Computed values

At the r²SCAN level, Ba3CaTc2O9 (P-3m1) shows a mean Bader basin volume (Ba) of 22.0 Å³, a mean Bader basin volume (Ca) of 10.5 Å³, a mean Bader basin volume (Tc) of 9.6 Å³ and a mean Bader basin volume (O) of 12.8 Å³.
At the r²SCAN level, intermetallic Y2Sn5 (Pmmn, #59) shows a mean Bader charge (Y) of 1.55 e and a mean Bader charge (Sn) of -0.62 e.
At the r2SCAN+rVV10 level, YSbAs2 (Pm, #6) shows an absorption of a small sphere in water (400 to 700 nm) of 11 μm²/μm³ and an absorption of a small sphere in water (700 to 1350 nm) of 2.3 μm²/μm³.
According to r²SCAN, CrB-type VB (Cmcm) has a volume of 9.0 Å³/atom. When it is measured, the volume is 9.16 Å³/atom (295 K, diffraction).